Simulation summary

As measured, BP (F-43m) has a smallest direct gap of 4.25 eV (film, photo- and electroreflectance). GW (G₀W₀@PBE) predicts that zinc-blende boron monophosphide has a calculated lowest direct band-gap energy E_dir of 4.342 eV.
Measurements on NaN3 (R-3m) find a formation enthalpy of 5.1 kcal/mol, or 0.0553 eV/atom. rVV10 gives NaN3 [R-3m] (remark: doubtful: it includes the strain energy of another functional's geometry) a formation energy from the elements of -0.12 eV per atom.
MACE-MPA-0 (machine-learned potential) gives NbCo₂Al [No. 123] a bulk elastic modulus of 202 GPa.
LDA gives RbYTe₂ [No. 166] a min. optical phonon freq. at Γ (imag. as negative) of 72.10 cm^-1, an orientationally averaged electronic relative permittivity ε_r,∞ of 7.124, a n_avg (long-wavelength limit, mean over directions) of 2.669 and a birefringence (n_e − n_o) of -0.453.
PET-MAD-S 1.6 (machine-learned potential) predicts that GaBP₂ [No. 115] (remark: doubtful: the cell and its end members may not have kept one structure) has a BP–GaP mixing energy (F-43m endmembers as reference) of 223.3 meV/atom.
r2SCAN predicts that TaVN [No. 129] has a density of states within about 0.2 eV of the Fermi energy of 0.454 states/eV per atom, a G_Hill of 158.2 GPa, a VRH-averaged elastic modulus E of 403.1 GPa, an elastic constant C11 of 531.0 GPa, an elastic constant C12 of 227.8 GPa and an elastic constant C13 of 181.3 GPa.
PBEsol predicts that TaMo [Pm-3m] has an elastic constant C44 of 71.81 GPa, a ν_VRH of 0.340, a longitudinal wave velocity of the polycrystalline aggregate of 5.107 km/s, a transverse elastic wave velocity in the polycrystal of 2.514 km/s and a Debye temperature (elastic) of 331.3 K.
As measured, unstrained SiC (cubic, F-43m) has a band gap of 2.39 eV (300 K). HSE06@PBE gives 3C-carborundum [No. 216] ((110) biaxial strain, ε_∥ = +3%, ε_⊥ = 0) a calculated bandgap of 2.10 eV.
PBEsol predicts that anti-CdI2-type dititanium monoxide has a phonon-induced electrical resistivity parallel to the basal plane at 300 K of 33.68 uOhm cm, a c-axis electron-phonon resistivity at 300 K of 14.34 uOhm cm, an electron-phonon coupling parameter of 0.273 and an average distance an electron travels between collisions at 300 K of 7.037 nm.
r2SCAN gives Hg2ZnTe3 [P3m1] (remark: doubtful) a calculated bandgap of 0.00 eV.
PBEsol gives AlNbCO [No. 156] a Debye temperature (elastic) of 508.9 K.
In the lab, unstrained Ca (Fm-3m) shows a band gap of 0 eV (a metal, no gap). LDA predicts that fcc calcium metal ((001) biaxial strain, ε_∥ = -4.5%, ε_⊥ = 0) has a calculated bandgap of 0.00 eV.
r2SCAN predicts that TiSiC₂ [No. 115] has an electron band mass of 0.52 m_0.
In experiments on SrO (Fm-3m), the longitudinal speed of sound is 5.817 km/s (rock salt, single crystal, 298 K, Hill average from single-crystal constants, ultrasonic pulse), the transverse speed of sound is 3.49 km/s (240 K, Hill average of single-crystal elastic constants) and the Debye temperature is 437.8 K (rock salt, 298 K, from elastic constants, Hill average of single-crystal elastic constants, ultrasonic pulse). PBE predicts that B1 strontia has a longitudinal wave velocity of the polycrystalline aggregate of 5.707 km/s, a transverse elastic wave velocity in the polycrystal of 3.378 km/s and a Debye temperature (elastic) of 428.0 K.
PBEsol gives TaTiC₂ [No. 123] a Debye temperature (elastic) of 720.4 K.
When unstrained NaNO2 (Imm2) is measured, the optical gap is 3.14 eV (single crystal, 298 K, approximate, optical absorption edge). PBE predicts that ferroelectric sodium nitrite (sheared by +0.75% between the [010] and [100] axes) has a calculated bandgap of 2.46 eV.
PBEsol gives Sr₂ZnN₂ [No. 139] (+0.75% biaxial strain parallel to (001)) an electron band mass of 0.32 m_0.
PBEsol predicts that ZrTiGe [R3m] has a calculated bandgap of 0.00 eV.
PET-OMAD-S (machine-learned potential) gives MgHgSeTe [R3m] a min. optical phonon freq. at Γ (imag. as negative) of 20.77 cm^-1.
PBE0 gives zinc-blende boron antimonide a calculated bandgap of 1.99 eV.
PET-OMAD-S (machine-learned potential) gives pyrite-type cobalt diselenide a G_Hill of 73.04 GPa, a VRH-averaged elastic modulus E of 182.9 GPa, an elastic constant C11 of 235.2 GPa, an elastic constant C12 of 67.07 GPa, an elastic constant C44 of 66.48 GPa and a ν_VRH of 0.252.
PBEsol predicts that GaAlSb₂ [No. 166] has a min. optical phonon freq. at Γ (imag. as negative) of 80.89 cm^-1.
PBEsol predicts that L12 Ag₃Au [No. 221] has a density of states within about 0.4 eV of the Fermi energy of 0.269 states/eV per atom, a G_Hill of 35.68 GPa, a VRH-averaged elastic modulus E of 98.23 GPa, an ω_max(Γ) of the simulation cell of 172.8 cm^-1, a ΔE_mix vs. Fm-3m Au and Fm-3m Ag of -45.74 meV/atom and a ν_VRH of 0.377.
PBEsol predicts that beta-brass (CuZn) [Pm-3m] (+2% biaxial strain in the (111) plane, other dimensions held) has a density of states within about 0.2 eV of the Fermi energy of 0.249 states/eV per atom, a ⟨v_F⟩ of 12.83 10⁵ m/s, a directionally averaged bare plasma frequency of 9.654 eV, a ħω_p,ab of 9.644 eV, an unscreened plasma frequency along c of 9.674 eV and a mean ρ_0 × λ over crystal directions of 7.141 10⁻¹⁶ Ω m².